Calculated properties

Q: What does DFT-PBEsol give for CaMn3O6 in R3?
A: The volume is 10 Å3/atom.
Measurements on CaMn3O6 (P21/c) find a volume of 10.85 Å³/atom (diffraction).

Task: estimate the r2SCAN+D3(BJ) result for ZnCuCa2 in No. 160.
Answer: volume 27 Å3/atom

Task: estimate the BEEF-vdW result for CuRu2NbMo2 in No. 99.
Answer: N(E) within ~0.2 eV of EF 1.077 states/eV per atom

Task: estimate the vdW-DF2 result for VNb3CN2 in No. 71.
Answer: volume 12 Å3/atom

Q: What does DFT-r2SCAN give for Cu4BaAs2 in No. 65 (at 20 GPa)?
A: The N(E) within ~0.2 eV of EF is 0.326 states/eV per atom.

Q: What does DFT-PBEsol give for PdRuSi in No. 216?
A: The elastic Debye temperature θD is 377.6 K.

Q: What does DFT-HSE06 give for alpha-quartz germania in No. 152 (-1.5% biaxial strain in the (0001) plane)?
A: The calculated smallest direct gap is 5.587 eV, the E_strain is 1.479 meV/atom and the average in-plane normal stress (+ tensile, − compressive) is -1.119 GPa.
In the lab, unstrained GeO2 (hexagonal, quartz type, P3121) shows a band gap of 6.6 eV.

Task: estimate the DFT-PBEsol result for Ni2LaAsN in No. 63.
Answer: formation energy from the elements -0.8 eV/atom